Task: estimate the hybrid DFT (HSE06) result for ZrGeO4 in I-4m2.
Answer: calculated bandgap 4.8 eV

Task: estimate the HSE06@PBE result for a sheet of Janus SnSSe in P3m1 (3 layers).
Answer: calculated bandgap 1.3 eV
Experiment gives SnSSe (alloy, P-3m1) a band gap of 1.59 eV (nanostructure, diffuse reflectance).

Q: What does RPBE give for a (11-20) film of GaAlN2 (about 8 Å thick, with B for the outermost Ga)?
A: The calculated bandgap is 2.3 eV.

Task: estimate the DFT (LDA) result for Al3GaTe2Se2 in C2.
Answer: calculated bandgap 0.0 eV

Q: What does DFT (PBE) give for PtNi4 in C2/m?
A: The calculated bandgap is 0.0 eV.

Task: estimate the hybrid DFT (HSE06) result for the (010) In2Al2N3P surface in Cm (8.8 Å film).
Answer: calculated bandgap 1.9 eV

Task: estimate the PBE0@PBE result for CuPt-ordered InGaP2 in R3m.
Answer: calculated bandgap 1.8 eV
As measured, it has a band gap of 1.8 eV (spontaneously ordered sample, approximate value).

Q: What does PBE0@PBE give for an ultrathin sheet of Al5Ga3Te4Se4?
A: The calculated bandgap is 2.6 eV.

Q: What does AM05 give for ZnCd4S4Te in I-4m2 (remark: doubtful: the pseudopotential, basis or grid may have caused an error)?
A: The calculated bandgap is 0.3 eV.

Task: estimate the DFT (PBE) result for In3AlAsP2Sb in Ima2 (remark: doubtful: the gap is so narrow that the bands may be crossed or inverted).
Answer: calculated bandgap 0.1 eV

Task: estimate the PBE0@PBE result for the (11-20) Zn2PI surface in P3m1 (8.1 Å film).
Answer: calculated bandgap 3.5 eV

Task: estimate the r2SCAN+rVV10 result for the (110) TiWNi2 surface in P4/mmm (7.5 Å film).
Answer: calculated bandgap 0.0 eV

Q: What does r2SCAN+rVV10 give for a sheet of Hf2SSe3 in Pm (1 layer)?
A: The calculated bandgap is 1.0 eV.
Experiment gives bulk Hf2SSe3 (alloy, P-3m1) a band gap of 1.35 eV (300 K, optical absorption edge).

Q: What does hybrid DFT (HSE06) give for an ultrathin sheet of Bi2Te2Se?
A: The calculated bandgap is 1.4 eV.

Task: estimate the PBE+D3(BJ) result for the (11-20) surface of MgGeN2 in P3m1 (6.5 Å film).
Answer: calculated bandgap 1.0 eV
When MgGeN2 (Pna21) is measured, the band gap is 4.28 eV (film, optical transmittance).

Task: estimate the HSE03 result for ZnP2 in I4122.
Answer: calculated bandgap 1.5 eV
In experiments on ZnP2 (P41212), the band gap is 2.14 eV (300 K, indirect absorption edge).

Task: estimate the DFT (r2SCAN) result for Pb2SnS2Se in Cm.
Answer: calculated bandgap 0.6 eV

Task: estimate the DFT (LDA) result for BAlAsSb in Cm.
Answer: calculated bandgap 0.0 eV

Task: estimate the hybrid DFT (HSE06) result for Sc3GaBAl3N8 in Pm.
Answer: calculated bandgap 3.4 eV

Task: estimate the HSE03 result for SnGeTe2 in Cm.
Answer: calculated bandgap 0.4 eV

Task: estimate the DFT (PBEsol) result for TiTaRu2 in Fm-3m.
Answer: calculated bandgap 0.0 eV

Task: estimate the DFT (LDA) result for PtNi2Si3 in P-4m2.
Answer: calculated bandgap 0.0 eV

Q: What does HSE03 give for a sheet of 2H-SnS2 in P-3m1 (1 layer)?
A: The calculated bandgap is 2.2 eV.
In the lab, SnS2 (P-3m1) shows a band gap of 2.27 eV (monolayer).

Q: What does DFT (LDA) give for the (100) facet of cassiterite (tin dioxide) (7.2 Å film)?
A: The calculated bandgap is 1.6 eV.
Measurements on SnO2 (P42/mnm) find a band gap of 3.5 eV (n-type electrode).

Q: What does PBE+D3(BJ) give for a sheet of Ga2SeS in P-3m1 (2 layers)?
A: The calculated bandgap is 1.8 eV.

Task: estimate the revPBE result for a sheet of Hf3Se5S.
Answer: calculated bandgap 0.9 eV

Q: What does PBE+D3 give for an ultrathin sheet of AlGaSeS?
A: The calculated bandgap is 1.9 eV.

Q: What does DFT (PBEsol) give for NaLaCd4P4 in P2/m?
A: The calculated bandgap is 0.8 eV.

Q: What does DFT (r2SCAN) give for galena (lead sulfide)?
A: The calculated bandgap is 0.8 eV.
As measured, PbS (Fm-3m) has a band gap of 0.4 eV (bulk).

Q: What does DFT (r2SCAN) give for the (100) surface of BVS4 in I-4 (10.1 Å film) (remark: doubtful: the gap is so narrow that the bands may be crossed or inverted)?
A: The calculated bandgap is 0.1 eV.

Task: estimate the hybrid DFT (HSE06) result for a sheet of Cd2AsBr in R3m (1 layer).
Answer: calculated bandgap 0.6 eV

Q: What does HSE06@PBE give for the (001) rock-salt magnesium sulfide surface in Fm-3m (10.4 Å film)?
A: The calculated bandgap is 4.0 eV.